Calculated properties

Compound	Symmetry	Case	expt.	Functional	Remark	Result
TiSi2O6	C2	-1% equibiaxial strain in (100)	-	r2SCAN	without LO-TO splitting	top zone-centre optical mode 1102 cm⁻¹
WCo7	P4/mmm	-	-	vdW-DF-C09	doubtful: it includes the strain energy of another functional's geometry	ΔH_f 0.00 eV per atom
LaYAl2O6	I-42m	-1.5% biaxial strain in the (001) plane	-	PBE	-	strain energy E_s 5.232 meV atom⁻¹; average in-plane stress (σ_xx + σ_yy)/2 (tensile > 0) -5.096 GPa
ScGe2SbTe5	P3m1	-2% equibiaxial strain in (0001)	-	rev-vdW-DF2	-	strain energy E_s 6.397 meV atom⁻¹; average in-plane stress (σ_xx + σ_yy)/2 (tensile > 0) -1.764 GPa
Na2Mg5Sn3	I4/mmm	+2.25% equibiaxial strain in (001)	-	MACE-MPA-0 (machine-learned potential)	-	strain energy E_s 1.483 meV atom⁻¹; average in-plane stress (σ_xx + σ_yy)/2 (tensile > 0) 0.362 GPa
Au4PbBi	F-43m	-1.6% equibiaxial strain in (001)	-	PBE	-	mass density 15.02 g/cc; average nearest-neighbor distance 2.991 angstrom; shortest Au nearest-neighbour distance 2.823 angstrom; first-shell Au bond distance (max.) 2.888 angstrom; out-of-plane strain ε_⊥ for the (001) orientation 2.676 %
orthorhombic lanthanum chromite	-	FM ordering	LaCrO3 (orthorhombic perovskite, Pnma): ordered moment 2.5 μB (for Cr, neutron diffraction)	r2SCAN+rVV10	-	maximum spin magnetic moment on a single atom 2.402 μ_B
FeAs	P63/mmc	-	-	PBE	not the ground state	magnetization M 0.52 Bohr magnetons per atom
InBSb2	R3m	-	-	r2SCAN+D4	doubtful	mean Fermi speed 4.375 10⁵ m/s
Sc2InGaO6	R3	+3% uniaxial strain along [1-100]	-	PBEsol	-	ε_s 18.4
Sn4Si4C5Ge3	P3m1	+2.25% equibiaxial strain in (10-10)	-	r2SCAN+rVV10	-	computed band gap E_g 0.00 eV
Y6ScInN8	C2/m	-	-	PBE	-	CBM effective mass 0.27 m_e
B2PAs	P-4m2	-	-	LDA	-	G_H 143.6 GPa; Young's modulus (Voigt–Reuss–Hill average) 328.8 GPa; elastic tensor component C11 362.8 GPa; elastic tensor component C12 25.31 GPa; elastic tensor component C13 76.32 GPa
RhNiAl2	P4/mmm	-	-	PBE	-	lattice constant a 2.961 angstrom; c-axis lattice parameter 5.866 angstrom; mass density 6.960 g/cc; average nearest-neighbor distance 2.539 angstrom; shortest Ni nearest-neighbour distance 2.521 angstrom; first-shell Ni bond distance (max.) 2.521 angstrom
AlBPSb	R3m	with the lattice vectors of GaBPSb	-	PBE	-	computed minimum direct energy gap 1.380 eV
Ge3Si	C2/m	+1% uniaxial strain along [001]	-	GFN1-xTB (tight binding)	-	strain energy E_s 0.737 meV atom⁻¹; axial stress under uniaxial loading (tensile positive) 0.986 GPa
V2O5	-	sheet, +2.4% uniaxial strain along a shortest lattice vector	-	PBE	-	ionization potential (IP) 8.76 eV
wurtzite zinc sulfide	P63mc	-	-	PBE+D3(BJ)	-	lowest zone-centre optic mode frequency (negative when imaginary) 62.93 cm⁻¹
Mg2Pb3S4Se	Imm2	-	-	rev-vdW-DF2	doubtful: it includes the strain energy of another functional's geometry	ΔH_f -0.90 eV per atom
Mg2Cd2SeTe3	Fmm2	-	-	PBE0@PBE	-	computed band gap E_g 2.75 eV
Sb2Se	I41/amd	-	-	PET-OMAD-S (machine-learned potential)	-	average volume per atom 27.9 A^3/atom
TiRu3Al6	Amm2	under an applied pressure of 20 GPa	-	r2SCAN	-	average volume per atom 12.8 A^3/atom
Sn4Se5S3	Cm	+0.5% uniaxial deformation along [100]	-	PBE	doubtful	harmonic mean of the directional hole effective masses 0.642 m_e
gallium arsenide (GaAs)	-	-1% equibiaxial strain in (001)	unstrained GaAs (sphalerite, F-43m): band gap 1.42 eV (298 K)	LDA	-	computed minimum direct energy gap 0.554 eV
Ti2SiGeO8	Immm	+1.5% equibiaxial strain in (001)	-	PET-MAD-S 1.6 (machine-learned potential)	-	average volume per atom 9.7 A^3/atom
CoCuAl2	P4/mmm	-	-	PBE	-	average volume per atom 12.5 A^3/atom
Pb2ZnSe3	P-3m1	-	-	LDA	-	average volume per atom 23.8 A^3/atom
Zr3TiS8	Pmm2	-	-	PBE	-	harmonic mean of the directional hole effective masses 0.388 m_e
MnNi	R-3m	with the lattice vectors of RuNi	-	optB86b-vdW	-	magnetization M 1.64 Bohr magnetons per atom
TiSSe	-	ultrathin sheet, with the lattice vectors of ZrSSe	-	PBE	-	computed band gap E_g 0.35 eV
Li6O2ClBr	P4/mmm	-	-	LDA	doubtful	harmonic mean of the directional hole effective masses 1.045 m_e
strontium oxide (SrO)	P4/nmm	-	SrO (Fm-3m): formation enthalpy -592 kJ/mol (298 K, Kubaschewski thermochemical tables)	PBEsol	-	ΔH_f -2.56 eV per atom